formula & symmetry & system & method & remark & result & measured \\
\hline
hafnium nitride HfN & No. 194 & starting model isostructural with NiAs & r2SCAN & - & density of states within about 0.2 eV of the Fermi level 0.344 states/eV per atom & - \\
Ni$_4$O$_8$SiTi & No. 216 & lattice fixed to that of Ni$_4$TiGeO$_8$ & HSE06 & - & calculated band gap 4.19 eV & - \\
B20 MnSi & P213 & - & LAK & - & magnetic moment 1.03 μB/atom & saturation moment per atom = 0.2 μB (below Curie temperature) \\
palladium cobalt nickel oxide Pd$_2$CoNiO$_4$ & No. 10 & -1.5% [001] uniaxial strain & PBEsol & - & calculated band gap 0.00 eV & - \\
CuCl2 & - & sheet, -1.5% uniaxial strain in its plane, at right angles to a shortest lattice vector & SevenNet-0 (machine-learned potential) & - & energy relative to the unstrained cell 0.218 meV/atom; uniaxial stress, positive in tension -0.112 N/m & - \\
ordered AlP$_{0.25}$As$_{0.75}$ & No. 25 & (001) biaxial strain, ε = +1.5% & PET-MAD-S 1.6+D3(BJ) (machine-learned potential) & - & energy relative to the unstrained cell 3.325 meV/atom; mean in-plane stress, positive in tension 1.593 GPa & - \\
L12 Rh$_3$Ta & No. 221 & - & r2SCAN & without LO-TO splitting & highest zone-center phonon 228 cm-1 & - \\
SrAu$_5$ intermetallic & No. 191 & - & r2SCAN & - & lattice constant a 5.668 Å; density 13.89 g/cm³; mean distance to the nearest neighbour 2.900 Å & a = 5.627, c = 4.616 Å (diffraction) \\
ZrNBr & Pmmn & - & PBE+D3(BJ) & - & calculated smallest direct gap 1.810 eV & - \\
Ge$_2$Sb$_3$ScSe$_4$Te$_4$ & No. 8 & - & PBEsol & - & formation energy -0.29 eV/atom & - \\
ordered Sn$_{0.5}$Si$_{0.5}$O$_2$ & No. 65 & (100) biaxial strain, ε = +0.8% & rigid-ion Morse (force field) & - & energy relative to the unstrained cell 1.630 meV/atom; mean in-plane stress, positive in tension 3.208 GPa & - \\
AsFMnZn & No. 156 & under 6 GPa & PBEsol & - & density of states within about 0.2 eV of the Fermi level 0.365 states/eV per atom; mean Fermi velocity 3.510 10⁵ m/s; spin polarisation near the Fermi level -42.13 %; largest spin moment on one atom 4.036 μB & - \\